Experimentally, LaMnGe (P4/nmm) has an ordered moment of 2.41 μB (for Mn, 280 K, neutron powder diffraction). According to HSE06 hybrid DFT, LaMnGe (Pmmn, no. 59) (parallel spins) has an average DOS within approximately ±0.4 eV of the Fermi level of 0.455 states/eV per atom, a spin polarization around the Fermi energy of -45.14 % and a largest on-site spin moment of 3.844 μ_B.

According to DFT (PBEsol), Cr2TaWN4 (P3) has an average DOS within approximately ±0.4 eV of the Fermi level of 0.552 states/eV per atom, a spin polarization around the Fermi energy of -12.85 %, a largest on-site spin moment of 1.205 μ_B and a ΔE relative to the P3m1 configuration of 5.692 meV per atom.

At the MS1 level, CrTi$_{2}$HfC$_{2}$N$_{2}$ (Cm, no. 8) (Cm ordering, 42% unlike pairs) shows an average DOS within approximately ±0.4 eV of the Fermi level of 0.197 states/eV per atom, a spin polarization around the Fermi energy of -36.83 % and a largest on-site spin moment of 2.545 μ_B.

According to optPBE-vdW, Co$_{6}$GaAl$_{5}$ (Cmmm, no. 65) (-0.5% equibiaxial strain in (001)) has an average DOS within approximately ±0.4 eV of the Fermi level of 0.512 states/eV per atom.

At the DFT (PBEsol) level, AgCrTeF$_{2}$ (P4/mmm, no. 123) (parallel spins) shows an average DOS within approximately ±0.4 eV of the Fermi level of 0.273 states/eV per atom, a spin polarization around the Fermi energy of 62.26 % and a largest on-site spin moment of 3.198 μ_B.

At the DFT (PBEsol) level, Zr$_{3}$GeP (P1, no. 1) (Cm ordering, 38% unlike pairs) shows an average DOS within approximately ±0.4 eV of the Fermi level of 0.552 states/eV per atom and a ΔE relative to the Cmcm configuration of 105.0 meV per atom.

At the HSE06 hybrid DFT level, InGa$_{5}$P$_{2}$Sb$_{4}$ (P3m1, no. 156) (with the lattice vectors of InGa$_{5}$P$_{2}$As$_{4}$) shows an average DOS within approximately ±0.4 eV of the Fermi level of 0.071 states/eV per atom.

According to HSE06 hybrid DFT, MgAg$_{2}$TeSe$_{4}$ (Imma, no. 74) (+1% equibiaxial strain in (010)) has an average DOS within approximately ±0.4 eV of the Fermi level of 0.147 states/eV per atom.

According to HSE06 hybrid DFT, Ga$_{2}$AlN$_{2}$P (P6$_{3}$mc, no. 186) has an average DOS within approximately ±0.4 eV of the Fermi level of 0.035 states/eV per atom.

According to MS0, Sc$_{8}$AsP$_{3}$Te$_{4}$ (R$\bar{3}$m, no. 166) has an average DOS within approximately ±0.4 eV of the Fermi level of 0.405 states/eV per atom.

According to r2SCAN meta-GGA, Ag$_{12}$Sn$_{2}$BiAs (I4/mmm, no. 139) has an average DOS within approximately ±0.4 eV of the Fermi level of 0.282 states/eV per atom.

According to DFT (PBEsol), Ta$_{2}$MnPd$_{9}$ (I4/mmm, no. 139) (under uniaxial strain of +1.2% in the [100] direction) (remark: not the ground state) has an average DOS within approximately ±0.4 eV of the Fermi level of 0.528 states/eV per atom, a spin polarization around the Fermi energy of 5.05 %, a largest on-site spin moment of 4.195 μ_B, an E$_{strain}$ of 1.696 meV per atom and a uniaxial stress (+ tensile, − compressive) of 3.007 GPa.

According to r²SCAN+SOC, CoIn$_{2}$ (Fddd, no. 70) (under uniaxial strain of -1.5% in the [001] direction) (remark: doubtful: the average over energy may be far from the value at the Fermi level itself, and can even change the other way) has an average DOS within approximately ±0.4 eV of the Fermi level of 0.859 states/eV per atom.

At the r2SCAN meta-GGA level, Nb$_{4}$VB$_{6}$ (Cmmm, no. 65) shows an average DOS within approximately ±0.4 eV of the Fermi level of 0.318 states/eV per atom.

At the r2SCAN meta-GGA level, CoNiAgAl$_{3}$ (I4/mmm, no. 139) (I4/mmm ordering, 80% unlike pairs) shows an average DOS within approximately ±0.4 eV of the Fermi level of 0.479 states/eV per atom and an E − E(I4/mmm order, 100% unlike pairs) of -5.905 meV per atom.

According to WC, Nb15V (Cmmm) (+2.25% shear strain between [001] and [100]) has an average DOS within approximately ±0.4 eV of the Fermi level of 1.432 states/eV per atom.

According to DFT (PBEsol), MnPd$_{2}$Pt$_{9}$ (P4/mmm, no. 123) has an average DOS within approximately ±0.4 eV of the Fermi level of 1.259 states/eV per atom, a spin polarization around the Fermi energy of 12.47 %, a modulus of rigidity (Hill average) of 83.21 GPa, an E$_{Hill}$ of 225.6 GPa, an elastic stiffness constant C$_{11}$ of 336.2 GPa and an elastic stiffness constant C$_{12}$ of 229.8 GPa.

According to MS0, LaRuIrAsP (Imm2, no. 44) has an average DOS within approximately ±0.4 eV of the Fermi level of 0.457 states/eV per atom.

In experiments on MnAlGe (P4/nmm), the ordered moment is 1.4 μB (powder, for Mn, neutron diffraction). At the HISS level, MnAlGe (Pmmn) (spins up-down-up-down) shows an average DOS within approximately ±0.4 eV of the Fermi level of 0.298 states/eV per atom and a largest on-site spin moment of 3.589 μ_B.

At the HSEsol level, V$_{2}$MoSe$_{6}$ (P1, no. 1) (chemically ordered, P1) shows an average DOS within approximately ±0.4 eV of the Fermi level of 0.217 states/eV per atom.

At the v2-sregTM level, ZrNb2ReS8 (P3m1) shows an average DOS within approximately ±0.4 eV of the Fermi level of 0.583 states/eV per atom.

According to LAK, WO$_{2}$ (Pbcn, no. 60) (with the lattice vectors of TiO$_{2}$) has an average DOS within approximately ±0.4 eV of the Fermi level of 0.262 states/eV per atom.

At the DFT (PBEsol) level, Co$_{6}$Sn$_{5}$Al (Cmmm, no. 65) (FM state) shows an average DOS within approximately ±0.4 eV of the Fermi level of 0.673 states/eV per atom, a spin polarization around the Fermi energy of -40.20 % and a largest on-site spin moment of 0.712 μ_B.

Measurements on unstrained AlMn (τ, P4/mmm) find an ordered moment of 1.94 μB (for Mn). At the r2SCAN meta-GGA level, AlMn (P4/mmm, no. 123) (+2.4% (001) biaxial strain, out-of-plane dimension fixed) (remark: not the ground state) shows an average DOS within approximately ±0.4 eV of the Fermi level of 1.130 states/eV per atom and a largest on-site spin moment of 2.880 μ_B.

At the DFT (PBEsol) level, In$_{4}$Al$_{2}$N$_{3}$Sb$_{3}$ (P3m1, no. 156) shows an average DOS within approximately ±0.4 eV of the Fermi level of 0.327 states/eV per atom.

At the DFT (PBEsol) level, CsRbAg2Br6 (P4/mmm) (P4/mmm order with 33% unlike pairs) shows an average DOS within approximately ±0.4 eV of the Fermi level of 0.260 states/eV per atom and a ΔE relative to the I$\bar{4}$m2 configuration of -0.713 meV per atom.

According to r2SCAN meta-GGA, Hf10Ga6N (P-31m) (+0.75% shear strain between [11-20] and [1-100]) has an average DOS within approximately ±0.4 eV of the Fermi level of 0.606 states/eV per atom, an E$_{strain}$ of 0.222 meV per atom and a shear stress component of 0.564 GPa.

At the HSE06 hybrid DFT level, Sc$_{2}$IrNi$_{2}$Pt (P$\bar{1}$, no. 2) shows an average DOS within approximately ±0.4 eV of the Fermi level of 0.618 states/eV per atom.

According to r2SCAN meta-GGA, ScBi$_{3}$Ru$_{2}$O$_{9}$ (C2/m, no. 12) has an average DOS within approximately ±0.4 eV of the Fermi level of 0.271 states/eV per atom, a spin polarization around the Fermi energy of -71.86 % and a largest on-site spin moment of 0.759 μ_B.

At the DFT (PBEsol) level, MoAl$_{5}$ (P321, no. 150) shows an average DOS within approximately ±0.4 eV of the Fermi level of 0.231 states/eV per atom.

According to r2SCAN meta-GGA, BaTa$_{4}$C$_{6}$ (P4/mmm, no. 123) (under uniaxial strain of -1% in the [110] direction) has an average DOS within approximately ±0.4 eV of the Fermi level of 0.487 states/eV per atom, an E$_{strain}$ of 0.415 meV per atom and a uniaxial stress (+ tensile, − compressive) of -0.673 GPa.

According to vdW-DF3-opt2, Cu$_{3}$AsSe$_{4}$ (Pmn2$_{1}$, no. 31) (with the lattice vectors of Cu$_{3}$AsS$_{4}$) has an average DOS within approximately ±0.4 eV of the Fermi level of 0.357 states/eV per atom.